* Si2TaGeO8 in Pmm2: PBEsol volume 10.9 Å³/atom
* rhombohedral ordered Hg0.875Zn0.125Se0.375Te0.625 in R3m, +2.25% biaxial strain in the (0001) plane: PBEsol volume 32.5 Å³/atom
* cubic MoSb in Pm-3m: revPBE volume 19.0 Å³/atom
* tetragonal scandium tantalate in P-4m2: r2SCAN volume 10.6 Å³/atom
* cubic AuAg in Pm-3m: PET-OMat-S (machine-learned potential) volume 18.0 Å³/atom
* monoclinic Ge2BiSb3Te8 in Cm, at 2 GPa: rev-vdW-DF2 volume 30.5 Å³/atom
* monoclinic ordered CsO3Br0.5Cl0.5 in Cm: SevenNet-l3i5 (machine-learned potential) volume 21.9 Å³/atom
* monoclinic ScNbP2Br2 in Pm: PET-OMAD-S+D3(BJ) (machine-learned potential) volume 21.5 Å³/atom
* tetragonal ordered PbZr0.5Ti0.5O3 in P4mm, +0.5% biaxial strain in the (001) plane: PET-OMAD-S (machine-learned potential) volume 13.4 Å³/atom
* trigonal TiNbCSn in P3m1, at 0.5 GPa: PBE volume 18.2 Å³/atom
* monoclinic NaLaAg2Zn2 in Cm, -1.6% uniaxial strain along [010]: PBEsol volume 21.2 Å³/atom
* tetragonal Cd3SeTe2 in I-4m2, -0.8% biaxial strain in the (001) plane: bond-order (force field) volume 31.5 Å³/atom
* rhombohedral yttrium in R-3m, at 6 GPa: PBE volume 29.0 Å³/atom; vs measured: Y (P63/mmc) at ambient pressure: volume = 33.18 Å³/atom (diffraction)
* orthorhombic ordered Sr0.5Ca1.5ZnN2 in Amm2: PBE+D3(BJ) volume 16.6 Å³/atom
* NbMo in Cmmm: PET-OMat-S (machine-learned potential) volume 16.9 Å³/atom
* orthorhombic RhCu in Cmmm: PBEsol volume 12.9 Å³/atom